## Rb2Ni3S4 [Fmmm]
vdW-DF-cx results
volume: 21.0 Å³/atom

## titanium platinum nickel silicide Ti2PtNiSi4 [Pm, #6], biaxial ε∥ = -0.5%, (001) plane
LDA results
volume: 14.1 Å³/atom

## corundum-type Ti2O3 [R-3c]
SevenNet-l3i5 (machine-learned potential) results
volume: 10.6 Å³/atom
experimental value: volume = 10.53 Å³/atom (diffraction)

## AgCu11Al4 [P-4m2], +1.5% biaxial strain in the (001) plane
PET-OMAD-S (machine-learned potential) results
volume: 12.4 Å³/atom

## indium gallium tin oxide InGaSnO5 [P2/m, #10]
PBE results
volume: 13.4 Å³/atom

## 2H-WSSe, at 1 GPa
GFN1-xTB (tight binding) results
volume: 17.5 Å³/atom

## MnPtPdNi intermetallic [Pmmm, #47]
PET-OMat-S (machine-learned potential) results
volume: 13.9 Å³/atom

## SiZrO4 [Cmmm, #65], at 3 GPa
rigid-ion Morse (force field) results
volume: 10.4 Å³/atom
experimental value: SiZrO4 (I41/amd) at ambient pressure: volume = 10.90 Å³/atom (diffraction)